formula & space group & system & measured & functional & volume [Å³ per atom] \\
\hline
Ta2V & Cmmm & - & - & r2SCAN+rVV10 & 17 \\
B2O3 & Pbcn, No. 60 & - & B2O3 (P3121): volume 9.05 Å³/atom (diffraction) & r2SCAN & 7 \\
Ta2VNi6Ga3 & P6_3/mmc, No. 194 & - & - & r2SCAN & 13 \\
Ta2Ir5Si & Cmc21 & no spin & - & r2SCAN & 15 \\